Sr2CuO2I (space group R-3m), -2.4% biaxial strain in the (0001) plane, other dimensions held
functional: r²SCAN
energy difference ΔE with respect to the unstrained lattice: 11.92 meV atom⁻¹
half-trace of the in-plane stress tensor (compression negative): -3.299 GPa

Hf15Ru (space group Pm-3m)
functional: PET-OMat-S (machine-learned potential)
longitudinal wave velocity of the polycrystalline aggregate: 3.235 km s⁻¹
vt (polycrystal): 1.572 km s⁻¹
ΘD (elastic): 188.4 K

MnP-type IrSi (space group Pnma), +1.5% uniaxial strain along [010]
functional: OFR2
average DOS within approximately ±0.2 eV of the Fermi level: 0.483 states/eV per atom
energy difference ΔE with respect to the unstrained lattice: 1.004 meV atom⁻¹
σ (uniaxial, tension positive): 1.269 GPa

AlW5 (space group C2/m)
functional: PET-OMAD-S (machine-learned potential)
remark: without LO-TO splitting
maximum zone-center phonon frequency (no LO-TO splitting): 322 1/cm

ordered W0.5Mo0.5VSe4 (space group Cm), -1.6% (100) biaxial strain
functional: rev-vdW-DF2
average DOS within approximately ±0.4 eV of the Fermi level: 0.469 states/eV per atom
energy difference ΔE with respect to the unstrained lattice: 6.444 meV atom⁻¹
half-trace of the in-plane stress tensor (compression negative): -3.331 GPa

C10H15N3O8 (space group P1)
functional: r2SCAN+D3(BJ)
cell volume per atom: 8 Å³ per atom
experiment: volume 8.78 Å³/atom (291 K, diffraction)

BaSr2AlO4F (space group I4/mcm), -0.8% (110) biaxial strain
functional: HSE06
cell parameter a: 6.894 angstrom
c-axis lattice parameter: 11.11 angstrom
D_calc: 5.317 g/cm³
⟨dNN⟩: 2.130 angstrom
shortest F–X distance (X in the first shell): 2.549 angstrom
largest F–ligand distance in the first coordination shell: 3.131 angstrom

PtPd2Au (space group P4/mmm)
functional: r²SCAN
cell volume per atom: 16 Å³ per atom

Cs2LiNF6 (space group Fm-3m), pressurized to 6 GPa
functional: QSGW
computed Eg: 6.0 eV

LaSiBi2 (space group P4/mmm)
functional: PET-OMat-S (machine-learned potential)
cell volume per atom: 28 Å³ per atom

BaRuPF (space group P4/nmm)
functional: r²SCAN
cell volume per atom: 19 Å³ per atom

orthorhombic lanthanum tantalate
functional: HSE06
remark: doubtful: it includes the strain energy of another functional's geometry
relative total energy (Pbca phase taken as zero): -11.03 meV atom⁻¹

ordered InGaS0.5Se2.5 (space group P-3m1)
functional: BEEF-vdW
formation enthalpy: -0.4 eV per atom

Ti4FeZn (space group P4/mmm)
functional: MACE-MPA-0 (machine-learned potential)
lowest q = 0 optical phonon frequency ν_opt (minus sign if imaginary): 115.4 1/cm

Rb2Ga2As2O (space group C2/m)
functional: MACE-MPA-0 (machine-learned potential)
GH: 17.24 GPa
polycrystalline Young's modulus (Hill): 42.97 GPa
Poisson's ratio (Voigt–Reuss–Hill average): 0.246
longitudinal wave velocity of the polycrystalline aggregate: 3.384 km s⁻¹
vt (polycrystal): 1.963 km s⁻¹
ΘD (elastic): 221.1 K

ordered Ru2Si0.5Ge0.5 (space group Pmn21)
functional: SevenNet-0 (machine-learned potential)
bulk elastic modulus: 233 GPa

LaCoGe3 (space group I4mm)
functional: HISS
computed Eg: 0.0 eV
experiment: band gap 0 eV (a metal, no gap)

Ru3Co2 (space group I4/mmm), ε_[001] = -1.2%, uniaxial
functional: GGA-PBEsol
remark: doubtful
magnetization M: 0.5 μB/atom

Ru2Nb2C3 (space group C2/m)
functional: GGA-PBEsol
formation enthalpy: -0.2 eV per atom

Y4Bi2Se9 (space group P-1), lattice parameters set to Bi2Sb4Se9 values
functional: HSE06+D3(BJ)
computed Eg: 2.3 eV

K2PdF3Cl (space group Amm2)
functional: GGA-PBEsol
remark: doubtful
directionally averaged hole effective mass (harmonic mean): 1.711 m₀

CoNi3Ag2 (space group P3m1)
functional: MACE-MPA-0 (machine-learned potential)
GH: 47.88 GPa
polycrystalline Young's modulus (Hill): 129.3 GPa
elastic stiffness constant C11: 246.9 GPa
elastic stiffness constant C12: 121.5 GPa
elastic stiffness constant C13: 82.97 GPa
elastic stiffness constant C33: 231.8 GPa

ordered Ag2ZnSn0.5Si0.5O4 (space group P1)
functional: GGA-PBEsol
cell volume per atom: 14 Å³ per atom

BiSbSe4 (space group P-1)
functional: rev-vdW-DF2
directionally averaged hole effective mass (harmonic mean): 0.310 m₀